crystal, symmetry, expt., functional, elastic Debye temperature [K]
cubic MnRh₂Sc, "Fm3̄m, No. 225", -, GGA-PBEsol, 395.6
In4AlAs2Sb3, Imm2, -, GGA-PBEsol, 222.3
tetragonal CdMg₂Te₅Zn₂, "I4̄m2, No. 119", -, GGA-PBEsol, 189.2
tetragonal As₄BeMgPbSn, "I4̄, No. 82", -, GGA-PBEsol, 250.8
monoclinic Mo₂V, "C2/m, No. 12", -, GGA-PBEsol, 462.4
hexagonal Co₄FeNi₃, "P6̄m2, No. 187", -, MEAM (force field), 473.8
monoclinic Rb₂S₆Tb₃Tl, "C2/m, No. 12", -, MACE-MPA-0+D3(BJ) (machine-learned potential), 245.0
monoclinic Au₈Pd₂Y, "C2/m, No. 12", -, GGA-PBEsol, 186.8
monoclinic Ag₃Au₄CdIn, "Cm, No. 8", -, r²SCAN, 162.1
monoclinic CuSbSe₃Sn, "P2₁/m, No. 11", -, GGA-PBEsol, 199.5
Ti2NiAs, P21/m, -, GGA-PBEsol, 467.9
orthorhombic CaCuO₂, "Cmmm, No. 65", -, GGA-PBEsol, 559.0
tetragonal AuCu₃Li₁₆, "I4/m, No. 87", -, MACE-MPA-0 (machine-learned potential), 248.3
monoclinic Ca₂GaIrO₆, "C2/m, No. 12", -, MACE-MPA-0 (machine-learned potential), 397.1
orthorhombic Al₄IrRh₂, "Cmmm, No. 65", -, r²SCAN, 449.6
tetragonal C₂CoNb, "P4/mmm, No. 123", -, PET-OMat-S (machine-learned potential), 672.0
monoclinic MoN₃Zr₂, "P2₁/m, No. 11", -, MACE-MPA-0 (machine-learned potential), 544.7
Li3Ba3SbBi2, P-62m, -, GGA-PBEsol, 184.6
tetragonal Ni₂TaZn, "P4/mmm, No. 123", -, r²SCAN, 365.0
rhombohedral CdKP₂Rb₃, "R3m, No. 160", -, r²SCAN, 157.8
LiLuTe2, P-3m1, -, GGA-PBEsol, 215.1
tetragonal AgBr₄HgLi, "I4̄, No. 82", -, r²SCAN, 97.21
trigonal Al₃Ba₄H₄InSn₄, "P3m1, No. 156", -, MACE-MPA-0 (machine-learned potential), 255.2
La4PdPS2, P2/m, -, HISS, 279.4
orthorhombic InRh₂Y₂, "Immm, No. 71", -, GGA-PBEsol, 256.3
triclinic FeS₄W₃, "P1̄, No. 2", -, MACE-MPA-0 (machine-learned potential), 291.3
monoclinic Nb₁₀Ti, "C2/m, No. 12", -, GGA-PBEsol, 228.0
orthorhombic B₆CaV₂, "Immm, No. 71", -, r²SCAN, 1022
orthorhombic CuMn₃O₄, "Fmmm, No. 69", -, SevenNet-l3i5 (machine-learned potential), 277.7
Sr2CuO3, Immm, "Debye temperature 448 K (orthorhombic chain cuprate, calorimetric, specific heat)", GGA-PBEsol, 446.4
orthorhombic AlCa₂CuZn₂, "Cmcm, No. 63", -, r²SCAN, 360.9
orthorhombic AlGaPtSc, "Cmc2₁, No. 36", -, GGA-PBEsol, 348.5